Simulation summary

tetragonal FeTe (space group P4/nmm); B3LYP; volume: 51.5 Å³/atom [experiment: FeTe (P63/mmc): volume 17.67 Å³/atom (diffraction)]
karrooite (MgTi2O5); r2SCAN, at 300 K with vibrations; volume: 11.5 Å³/atom [experiment: volume 11.37 Å³/atom (diffraction)]
NbSe3 (space group P21/m); r2SCAN+D4; volume: 22.0 Å³/atom [experiment: volume 21.24 Å³/atom (diffraction)]
rhombohedral CrBr3; vdW-DF-cx; volume: 26.2 Å³/atom [experiment: volume 25.74 Å³/atom (diffraction)]
beta-brass (CuZn) (space group Pm-3m); revPBE; volume: 13.4 Å³/atom [experiment: volume 12.77 Å³/atom (diffraction)]
Na2WO4 (space group Fd-3m); PBE+U; volume: 14.1 Å³/atom [experiment: volume 13.59 Å³/atom (298 K, diffraction)]
Cs2ZnGe3Te8 (space group P212121); r2SCAN+rVV10; volume: 36.1 Å³/atom [experiment: volume 35.86 Å³/atom (293 K, diffraction)]
Ca3Fe2Si3O12 (space group Ia-3d); revPBE; volume: 11.6 Å³/atom [experiment: volume 10.96 Å³/atom (diffraction)]
LiFePO4 (space group Pnma); r2SCAN; volume: 10.3 Å³/atom [experiment: volume 10.39 Å³/atom (293 K, diffraction)]
YVO4 (space group I41/amd); vdW-DF3-opt2; volume: 13.3 Å³/atom [experiment: volume 13.28 Å³/atom (diffraction)]
BiSeI (space group Pnma); optB88-vdW; volume: 33.8 Å³/atom [experiment: volume 32.34 Å³/atom (293 K, diffraction)]
Tl3AsSe3 (space group R3m); BLYP (remark: it relaxed far from the starting structure); volume: 40.6 Å³/atom [experiment: volume 28.50 Å³/atom (diffraction)]
tremolite Ca2Mg5Si8O22(OH)2; B3LYP; volume: 11.4 Å³/atom [experiment: volume 11.04 Å³/atom (diffraction)]
cubic Sc2O3 (space group Ia-3); r2SCAN, at 300 K with vibrations; volume: 12.0 Å³/atom [experiment: volume 11.89 Å³/atom (296 K, diffraction)]
alpha-Zn3P2 (space group P42/nmc); revPBE; volume: 19.3 Å³/atom [experiment: volume 18.59 Å³/atom (diffraction)]
LiCrGe2O6 pyroxene; vdW-DF3-opt2; volume: 10.9 Å³/atom [experiment: volume 10.79 Å³/atom (295 K, diffraction)]
Na5Al3F14 (space group P4/mnc); vdW-DF2; volume: 12.1 Å³/atom [experiment: volume 11.63 Å³/atom (diffraction)]
Th3P4-type La3S4; MS2; volume: 23.5 Å³/atom [experiment: volume 23.76 Å³/atom (diffraction)]
rutile CoF2; LAK; volume: 11.8 Å³/atom [experiment: volume 11.68 Å³/atom (diffraction)]
ScSI (space group Pmmn); vdW-DF3-opt2; volume: 28.8 Å³/atom
α-Ta2C (space group P-3m1); LDA; volume: 13.4 Å³/atom [experiment: volume 13.77 Å³/atom (293 K, diffraction)]
TbB4 (space group P4/mbm); HSEsol; volume: 10.0 Å³/atom [experiment: volume 10.25 Å³/atom (diffraction)]
rutile (TiO2); r2SCAN; volume: 10.4 Å³/atom [experiment: volume 10.39 Å³/atom (300 K, diffraction)]
Gd3Ga5O12 garnet; optB86b-vdW; volume: 12.0 Å³/atom [experiment: volume 11.87 Å³/atom (diffraction)]
AlB2-type ThSi2; PBE; volume: 20.5 Å³/atom [experiment: volume 20.38 Å³/atom (diffraction)]
AlO(OH) (space group Pmn21); optB86b-vdW; volume: 7.2 Å³/atom [experiment: volume 7.05 Å³/atom (diffraction)]
SbAs (space group R3m); HSE06; volume: 26.2 Å³/atom [experiment: SbAs (R-3m): volume 25.35 Å³/atom (diffraction)]
stannite Cu2ZnGeSe4 (space group I-42m); PBE; volume: 22.6 Å³/atom [experiment: volume 21.73 Å³/atom (diffraction)]
calcium ferrite-type SrIn2O4; vdW-DF-cx; volume: 13.3 Å³/atom [experiment: volume 13.10 Å³/atom (diffraction)]
HfB2O5 (space group P21/c); r2SCAN0; volume: 8.4 Å³/atom
Ag2In2GeSe6 (space group Cc); r2SCAN; volume: 26.8 Å³/atom [experiment: volume 25.76 Å³/atom (diffraction)]
Ni3Sn-type LaAl3 (space group P63/mmc); MS2; volume: 21.9 Å³/atom